DFT results

When HfZrN2 (C2/m) (+1% biaxial strain in the (001) plane) is calculated with r²SCAN, the volume is 11.9 Å³/atom.
We ran SevenNet-l3i5 (machine-learned potential) on VFeCoGa (F-43m) (-0.8% uniaxial strain along [001]) and found that its volume is 11.8 Å³/atom.
We ran PET-OMAD-S (machine-learned potential) on Ti3C2As (P63/mmc) and found that its volume is 11.9 Å³/atom.
When F30 O6 Te7 (#148) is calculated with rVV10, the volume is 13.9 Å³/atom.
When Ac2 Cl2 Se1 Te1 (#164) is calculated with PBEsol, the volume is 28.2 Å³/atom.
When the niobium boride NbB3 (#166) is calculated with PBEsol, the volume is 8.9 Å³/atom.
We ran LDA on IrCu6 (R-3m) and found that its volume is 11.5 Å³/atom.
When 2H delafossite CuAlO2 is calculated with PET-OMat-S (machine-learned potential), the volume is 10.2 Å³/atom. Measurements on it find a volume of 9.99 Å³/atom (diffraction).